compound & symmetry & lab value & functional & remark & result \\
\hline
rhombohedral ScTaMn$_4$ & R3m & - & DFT-r2SCAN & - & absorption cross section per particle volume (C$_{abs}$/V) for a small sphere immersed in water, 400 to 700 nm 12 μm²/μm³; absorption cross section per particle volume (C$_{abs}$/V) for a small sphere immersed in water, 700 to 1350 nm 4.2 μm²/μm³ \\
hexagonal Hf$_2$N$_2$Se & P6$_3$/mmc & - & r2SCAN shifted to the HSE06 gap & - & real part of the refractive index at 589 nm with the electric field perpendicular to c 2.94; c-axis refractive index at 589 nm 3.06 \\
tetragonal ScNiRh$_2$ & P4/mmm & - & DFT-r2SCAN & - & worst-axis ρ$_{0λ}$ 8.17 ×10⁻¹⁶ Ω m² \\
monoclinic LaPmPdSe$_3$ & P2$_1$/m & - & r2SCAN+rVV10 & 4f levels left out & calculated band gap E$_g$ 0.00 eV \\
tetragonal Ca$_7$Bi$_3$N$_2$ & I4/mmm & - & r2SCAN+rVV10 & - & N(E$_F$) with SOC 0.25 per eV per atom \\
monoclinic C$_4$H$_6$N$_{10}$ & P2$_1$/c & - & r2SCAN+rVV10 & - & electron effective mass m* 6.70 mₑ \\
cubic HfNb$_2$ & Fd$\bar{3}$m & - & DFT-r2SCAN & - & first-neighbor distance r(Nb–Nb) 2.76 Å; closest Hf–Nb contact distance 3.24 Å \\
tetragonal BaCa$_2$Ag & P4/mmm & - & DFT-r2SCAN & - & mean Bader basin volume V$_{Bader}$ of Ba 45.5 Å^3; mean Bader basin volume V$_{Bader}$ of Ca 29.6 Å^3; mean Bader basin volume V$_{Bader}$ of Ag 46.6 Å^3 \\
F$_6$Fr$_2$Th & P$\bar{6}$2m & - & r2SCAN shifted to the HSE06 gap & - & long-wavelength limit of the optical refractive index n$_∞$ 1.59; electronic dielectric constant 2.53; optical constant n at 589 nm 1.60; long-wavelength Δn 0.016; double refraction for 589 nm light 0.017; Abbe's number 82 \\
Al9ErFe4Si6 & P4_2/nmc, #137 & - & DFT-r2SCAN & - & mean Bader charge on erbium atoms 1.51 e; mean Bader charge on iron atoms -2.56 e; mean Bader charge on aluminum atoms 1.63 e; mean Bader charge on silicon atoms -0.99 e \\
α-triniobium octabromide & - & - & r2SCAN+rVV10 & - & mean Bader basin volume V$_{Bader}$ of Nb 14.3 Å^3; mean Bader basin volume V$_{Bader}$ of Br 30.1 Å^3 \\
monoclinic Cs$_8$In$_2$O$_7$ & P2$_1$/c & - & r2SCAN+rVV10 & - & C$_{44}$ 12.0 GPa; C$_{55}$ 9.3 GPa; C$_{66}$ 11.1 GPa; C$_{15}$ 2.4 GPa; C$_{25}$ -0.4 GPa; C$_{35}$ 0.6 GPa \\
tetragonal Ta$_4$NiAl & P4/mcc & - & DFT-r2SCAN & - & ΔH$_f$ -0.23 eV/atom \\
hexagonal SrZr$_6$O$_2$F$_{22}$ & P6$_3$mc & - & DFT-r2SCAN & - & mean Bader basin volume V$_{Bader}$ of Sr 18.1 Å^3; mean Bader basin volume V$_{Bader}$ of Zr 9.2 Å^3; mean Bader basin volume V$_{Bader}$ of O 12.9 Å^3; mean Bader basin volume V$_{Bader}$ of F 12.0 Å^3 \\
triclinic C$_{10}$H$_{10}$Cl$_2$N$_2$ & P$\bar{1}$ & - & DFT-HSE06 & - & calculated smallest valence-to-conduction band separation at the same k-point 4.58 eV; calculated fundamental gap including spin–orbit effects 4.53 eV \\
tetragonal La$_2$IrPdZn & P4/nmm & - & DFT-r2SCAN & - & mean Bader basin volume V$_{Bader}$ of La 23.0 Å^3; mean Bader basin volume V$_{Bader}$ of Ir 31.9 Å^3; mean Bader basin volume V$_{Bader}$ of Pd 26.8 Å^3; mean Bader basin volume V$_{Bader}$ of Zn 15.4 Å^3 \\
orthorhombic TlUOsO$_6$ & Imma & - & DFT-HSE06 & - & calculated smallest valence-to-conduction band separation at the same k-point 1.72 eV \\
RbKMg2Sb2 & P4mm & - & r2SCAN+rVV10 & - & ΔH$_f$ -0.73 eV/atom \\
orthorhombic Zr$_2$Cu$_4$Zn$_5$ & Fmmm & - & DFT-r2SCAN & - & partial DOS of Zr 4d states at E$_F$ per eV and Zr atom 0.72; partial DOS of Cu 3d states at E$_F$ per eV and Cu atom 0.062; partial DOS of Zn 3d states at E$_F$ per eV and Zn atom 0.008 \\
Cu11Ga9 & P2/m & - & DFT-r2SCAN & - & ΔH$_f$ -0.12 eV/atom \\
orthorhombic Sr$_2$YZn$_4$Si$_4$ & Immm & - & DFT-r2SCAN & - & CIE L* 72; CIE 1976 a* coordinate 0.00; CIELAB yellow-blue coordinate b* -4; metric chroma C*$_{ab}$ 4 \\
C7H5NO5Sr & P-1 & volume = 10.21 Å³/atom (293 K, diffraction) & r2SCAN+rVV10 & - & V/N 9.9 A^3/atom \\
orthorhombic Ho$_2$Ni$_3$B$_6$ & Cmmm & - & DFT-r2SCAN & - & total magnetic moment without the 4f contribution 0.54 μB per formula unit; magnetization μ₀M without 4f moments 0.055 T; spin polarization P at E$_F$ (%, excl. 4f moments) 17 \\
tetragonal Sr$_2$Pt$_3$AgAs$_4$ & P$\bar{4}$m2 & - & DFT-r2SCAN & - & absorption cross section per particle volume (C$_{abs}$/V) for a small sphere immersed in water, 400 to 700 nm 26 μm²/μm³; absorption cross section per particle volume (C$_{abs}$/V) for a small sphere immersed in water, 700 to 1350 nm 5.6 μm²/μm³ \\